Q: What does DFT (LDA) give for B2 ScPt (Pm-3m)?
A: The computed electronic band gap is 0.0 eV.
Measurements on ScPt (Pm-3m) find a band gap of 0 eV (CsCl type, a metal, no gap).

Task: estimate the DFT (PBEsol) result for InF3 (R-3c) (remark: doubtful).
Answer: atomic volume 15 Å^3/atom
As measured, it has a volume of 15.19 Å³/atom (diffraction).

Q: What does rev-vdW-DF2 give for B2 RhMg (remark: doubtful)?
A: The near-Fermi-level density of states (DOS, window half-width ≈ 0.2 eV) is 0.596 states/eV per atom and the mean magnitude of the group velocity on the Fermi surface is 6.193 10⁵ m/s.

Task: estimate the DFT (PBE) result for SrSe (Fm-3m) (lattice parameters set to BaSe values).
Answer: hole effective mass mh* harmonically averaged over directions 0.472 m_e

Task: estimate the PET-MAD-S 1.6 (machine-learned potential) result for AlB2N2P (I-4m2).
Answer: lowest zone-center optical phonon frequency (negative if imaginary) 290.1 cm-1

Task: estimate the DFT (PBEsol) result for InP.
Answer: CBM effective mass 0.04 m_e
Experiment gives InP (F-43m) an electron mass of 0.08 m_e (zincblende, 298 K).

Q: What does MACE-MPA-0 (machine-learned potential) give for hexagonal close-packed Y?
A: The atomic volume is 32 Å^3/atom.
As measured, Y (P63/mmc) has a volume of 33.79 Å³/atom (diffraction).

Q: What does DFT (PBEsol) give for C (Fd-3m) (+1.6% equibiaxial strain in (001))?
A: The hole effective mass mh* harmonically averaged over directions is 0.323 m_e, the strain energy is 8.327 meV atom⁻¹ and the average in-plane normal stress (+ tensile, − compressive) is 17.80 GPa.
In experiments on unstrained C (diamond, Fd-3m), the hole mass is 0.75 m_e (300 K, density-of-states).

Q: What does DFT (PBEsol) give for RbYS2 (R-3m) (-3% biaxial (0001) strain at constant perpendicular cell length)?
A: The strain energy is 18.44 meV atom⁻¹ and the average in-plane normal stress (+ tensile, − compressive) is -3.896 GPa.

Task: estimate the Stillinger-Weber (force field) result for ordered ZnTe0.25Se0.75 (P-43m).
Answer: compression modulus 72 GPa

Q: What does DFT (PBEsol) give for Ti2AlCu (P4mm)?
A: The product of resistivity and electron mean free path in the ab plane is 9.849 10⁻¹⁶ Ω m², the out-of-plane (c-axis) ρλ product is 20.42 10⁻¹⁶ Ω m², the polycrystalline Poisson's ratio ν (Hill average) is 0.289, the speed of sound (longitudinal, polycrystalline) is 6.378 km s⁻¹, the transverse wave speed cT in a polycrystalline solid is 3.475 km s⁻¹ and the Debye temperature derived from elastic moduli is 469.5 K.

Q: What does PBE0 give for MgBe2N2 (P-3m1) (-0.5% uniaxial strain along [0001])?
A: The computed electronic band gap is 6.2 eV.